Task: estimate the GGA-PBEsol result for tetragonal Mn$_3$CoGa$_4$ in P4/mmm (biaxial ε$_∥$ = -1%, (110) plane).
Answer: strain normal to the (110) plane 1.001 %

Q: What does SevenNet-l3i5 (machine-learned potential) give for Sc3IrO6 in R-3 (+1% biaxial strain in the (0001) plane)?
A: The energy relative to the unstrained cell is 1.437 meV/atom and the mean in-plane stress, positive in tension is 1.880 GPa.

Task: estimate the r2SCAN+SOC result for trigonal Cs$_3$ErV$_2$O$_8$ in P$\bar{3}$m1.
Answer: net magnetic moment 0.21 μB per atom

Q: What does rev-vdW-DF2 give for monoclinic NaH$_2$I in P2$_1$/m?
A: The lattice constant a is 4.470 Å, the lattice constant b is 4.501 Å, the density is 2.591 g/cm³ and the β of the conventional cell is 91.74 °.

Task: estimate the r2SCAN+D3(BJ) result for rhombohedral TlGaSeTe in R3m (remark: doubtful: it includes the strain energy of another functional's geometry).
Answer: formation energy -0.28 eV per atom

Q: What does HSE give for trigonal CoIr$_2$In$_3$ in P$\bar{3}$m1 (with the lattice vectors of CoNi$_2$In$_3$)?
A: The net magnetic moment is 0.26 μB per atom.

Q: What does rSCAN give for FeTa2Ga2 in P4/mbm (remark: doubtful: it includes the strain energy of another functional's geometry)?
A: The formation energy is -0.13 eV per atom.

Q: What does LDA give for trigonal TaTi$_2$O$_6$ in P312?
A: The density of states within about 0.2 eV of the Fermi level is 0.691 states/eV per atom, the spin polarisation near the Fermi level is 30.55 % and the largest spin moment on one atom is 0.268 μB.

Q: What does rSCAN give for hexagonal HfZr in P$\bar{6}$m2 (biaxial ε$_∥$ = +1%, (0001) plane)?
A: The density of states within about 0.2 eV of the Fermi level is 0.773 states/eV per atom, the mean Fermi velocity is 3.764 10⁵ m/s, the energy relative to the unstrained cell is 2.704 meV/atom and the mean in-plane stress, positive in tension is 1.931 GPa.

Task: estimate the r²SCAN result for Zr5BSn3 in P63/mcm.
Answer: density of states within about 0.4 eV of the Fermi level 0.549 states/eV per atom

Task: estimate the LDA result for trigonal HgZn$_3$S$_4$ in P3m1.
Answer: hole mass (harmonic mean over directions) 0.350 m_e

Q: What does GGA-PBEsol give for monoclinic MoNbAs$_3$ in C2/m (-2.4% (100) biaxial strain, out-of-plane dimension fixed)?
A: The calculated band gap is 0.00 eV.

Q: What does r²SCAN give for Hf2MnSe4 in C2/m (on the lattice of Hf2MnS4)?
A: The net magnetic moment is 0.56 μB per atom.

Q: What does BEEF-vdW give for trigonal V$_3$WSi$_2$C$_6$ in P3m1?
A: The density of states within about 0.4 eV of the Fermi level is 0.556 states/eV per atom.

Q: What does PET-OMat-S+D3(BJ) (machine-learned potential) give for orthorhombic In$_2$AlAs$_3$ in Imm2?
A: The volume is 26.4 Å³ per atom.

Task: estimate the LDA result for tetragonal In$_4$Ga$_3$AlAs$_8$ in P$\bar{4}$m2 (with the lattice vectors of In$_4$Ga$_3$AlSb$_8$).
Answer: calculated band gap 0.00 eV

Q: What does LDA give for wurtzite zinc polonide?
A: The elastic Debye temperature is 151.7 K.

Task: estimate the r²SCAN result for PrTeCl in P4/nmm.
Answer: net magnetic moment 0.67 μB per atom

Task: estimate the r²SCAN result for Zr3Hf2TiGe2P in Amm2 (Amm2 order with 67% unlike pairs).
Answer: density of states within about 0.4 eV of the Fermi level 0.395 states/eV per atom

Task: estimate the HSE06+D3(BJ) result for monoclinic TiSnSe$_2$Te$_2$ in P2/m.
Answer: formation energy -0.61 eV per atom

Q: What does PET-OMat-S (machine-learned potential) give for orthorhombic Sr$_4$Au$_3$Sn in Pmm2?
A: The lowest optical phonon at the zone centre (negative if imaginary) is 27.94 cm⁻¹.

Task: estimate the BLYP result for cubic CdHg$_3$S$_4$ in P$\bar{4}$3m.
Answer: volume 28.6 Å³ per atom

Task: estimate the SevenNet-0 (machine-learned potential) result for trigonal strontium metaniobate in P$\bar{3}$1m (biaxial ε$_∥$ = -0.8%, (0001) plane).
Answer: volume 14.8 Å³ per atom
Experiment gives unstrained SrNb2O6 (P21/c) a volume of 13.18 Å³/atom (diffraction).

Q: What does optPBE-vdW give for tetragonal Ru$_2$Ir$_9$Co in P4/mmm (biaxial ε$_∥$ = +1%, (100) plane) (remark: doubtful)?
A: The largest spin moment on one atom is 0.631 μB.

Task: estimate the rev-vdW-DF2 result for trigonal WTi$_2$S$_2$Se$_4$ in P3m1 (with the lattice vectors of WMo$_2$S$_2$Se$_4$).
Answer: density of states within about 0.2 eV of the Fermi level 0.305 states/eV per atom

Task: estimate the r2SCAN+SOC result for Ti3Pd5 in P4/mmm (at 5 GPa).
Answer: density of states within about 0.2 eV of the Fermi level 0.614 states/eV per atom

Q: What does GGA-PBEsol give for ZrPdPtTl in F-43m?
A: The volume is 17.9 Å³ per atom.

Q: What does HSEsol give for trigonal Al$_3$PAsSb in P3m1?
A: The calculated smallest direct gap is 1.217 eV.

Task: estimate the SevenNet-0+D3(BJ) (machine-learned potential) result for tetragonal SrLi$_2$S$_2$ in I4$_1$/amd (remark: without LO-TO splitting).
Answer: highest zone-center phonon frequency 529 cm⁻¹

Q: What does PBE0 give for orthorhombic C$_2$H$_2$N$_2$S in Pnma (P = 2 GPa)?
A: The calculated smallest direct gap is 3.913 eV.

Task: estimate the r2SCAN-L result for trigonal NbWS$_3$Se in P3m1 (remark: doubtful: it includes the strain energy of another functional's geometry).
Answer: formation energy -0.96 eV per atom

Q: What does HSE give for orthorhombic Na$_2$Ge$_4$O$_9$ in Pca2$_1$?
A: The calculated band gap is 4.48 eV.